Simulation summary

Compound & Symmetry & System & Theory & Remark & Result & measured \\
\hline
SnPd$_{2}$Li & #225 & - & MACE-MPA-0 (machine-learned potential) & - & formation enthalpy -0.66 eV/atom & - \\
delta-gallium selenide & - & +1% uniaxial strain along [11-20], other dimensions held & rev-vdW-DF2 & - & directionally averaged hole effective mass (harmonic mean) 0.177 m0; energy difference ΔE with respect to the unstrained lattice 0.567 meV/atom; uniaxial stress σ (positive in tension) 0.874 GPa & GaSe (P63mc): hole mass = 2.16 m_e (film, 1 layer, in the basal plane, room-temperature ARPES) \\
Mn2CuAgIn8 & P422 & - & MACE-MPA-0 (machine-learned potential) & - & formation enthalpy 0.05 eV/atom & - \\
wurtzite AlAs & P63mc & on the lattice of GaAs & PET-MAD-S 1.6+D3(BJ) (machine-learned potential) & - & elastic stiffness constant C$_{44}$ 31.79 GPa; Poisson's ratio (Voigt–Reuss–Hill average) 0.269; v$_{L}$ (polycrystal) 5.804 km s⁻¹; polycrystalline transverse sound velocity 3.264 km s⁻¹; Debye temperature from elastic wave velocities 383.2 K & unstrained AlAs (F-43m): longitudinal speed of sound = 5.7 km/s (approximate, derived from GaAs/AlAs superlattice line frequencies with elastic model, along growth axis, Raman folded acoustic phonons); unstrained AlAs (sphalerite, F-43m): Debye temperature = 417 K; unstrained AlAs (zincblende, F-43m): Poisson's ratio = 0.3 \\
rhombohedral LiMnO2 & R-3m & - & DFT (PBE) & not the ground state & DOS near E$_{F}$ (about ±0.2 eV) 0.708 states/eV per atom; mean Fermi speed 1.425 10⁵ m/s; electron spin polarization in an energy window around E$_{F}$ 92.84 %; max. atomic spin moment m$_{s}$ 3.685 μ_B & LiMnO2 (Pmmn): ordered moment = 3.69 μB (for Mn, at 11 K, by neutron diffraction, on a powder) \\
Sc$_{2}$GeHfO$_{7}$ & #8 & +1% biaxial strain in the (001) plane & DFT (PBE) & - & volume 14.0 A^3/atom & - \\
Co3NiSi8 & C2/m & -1% biaxial strain in the (001) plane & DFT (PBE) & - & DOS near E$_{F}$ (about ±0.4 eV) 0.262 states/eV per atom; energy difference ΔE with respect to the unstrained lattice 2.250 meV/atom; mean biaxial stress (tension positive) -2.735 GPa & - \\
zinc germanium nitride & #156 & on the lattice of ZnSiN2 & revPBE+D3(BJ) & - & lowest zone-center optical phonon frequency (negative if imaginary) 101.2 cm-1 & - \\
calcium ruthenium trioxide & #140 & - & SevenNet-l3i5 (machine-learned potential) & without LO-TO splitting & highest phonon wavenumber at q = 0 (without LO–TO splitting) 583 cm-1 & - \\
MoCoS$_{2}$Se$_{2}$ & #8 & - & rev-vdW-DF2 & - & DOS near E$_{F}$ (about ±0.2 eV) 0.692 states/eV per atom & - \\
manganese(II) iodide & - & sheet & DFT (PBE) & - & average nearest-neighbour interatomic distance 2.914 angstrom; height difference Δz between the highest and lowest atoms 3.305 angstrom; a-axis lattice constant 4.158 angstrom; average distance from the Mn site to its 4 nearest neighbors 2.914 angstrom & - \\
TlCr$_{2}$ & #139 & +1.5% uniaxial strain along [001] & SevenNet-0 (machine-learned potential) & without LO-TO splitting & highest phonon wavenumber at q = 0 (without LO–TO splitting) 196 cm-1 & - \\
Zn$_{2}$Mg$_{3}$O$_{5}$ & #166 & - & PET-OMAD-S+D3(BJ) (machine-learned potential) & - & volume 9.3 A^3/atom & - \\
ZrCaSc$_{2}$O$_{6}$ & #146 & - & HSE06 hybrid DFT & - & computed E$_{g}$^dir 6.139 eV & - \\
Sn5SiGe6 & P3m1 & -2% biaxial strain in the (11-20) plane & GFN1-xTB (tight binding) & - & energy difference ΔE with respect to the unstrained lattice 5.618 meV/atom; mean biaxial stress (tension positive) -1.762 GPa & - \\
NaGa4 & I4/mmm & -2.4% biaxial strain in the (001) plane & DFT (PBEsol) & without LO-TO splitting & highest phonon wavenumber at q = 0 (without LO–TO splitting) 256 cm-1 & - \\
ScBi$_{2}$SbTe$_{6}$ & - & sheet & MS2 & - & computed bandgap energy 0.94 eV & - \\
TiZrSr$_{2}$O$_{6}$ & #25 & - & GLLB-SC & - & computed bandgap energy 4.60 eV & - \\
Al$_{2}$GaSb$_{2}$As & #44 & +1% biaxial strain in the (001) plane & CHGNet 0.3.0 (machine-learned potential) & - & volume 27.7 A^3/atom & - \\
Tl$_{3}$Ca & #221 & - & r2SCAN meta-GGA & - & DOS near E$_{F}$ (about ±0.2 eV) 0.522 states/eV per atom & - \\
ZnMgO$_{2}$ & #187 & -1.5% biaxial strain in the (10-10) plane & r2SCAN meta-GGA & - & energy difference ΔE with respect to the unstrained lattice 2.846 meV/atom; mean biaxial stress (tension positive) -2.705 GPa & - \\
Ru5Ni3Ag2 & Cmmm & - & RPBE & doubtful: it includes the strain energy of another functional's geometry & formation enthalpy 0.44 eV/atom & - \\
SnSi$_{5}$C$_{6}$ & #156 & - & DFT (PBE) & - & incompressibility 192 GPa & - \\
PdTiSi$_{2}$ & #11 & at 6 GPa & DFT (PBE) & - & DOS near E$_{F}$ (about ±0.2 eV) 0.321 states/eV per atom & - \\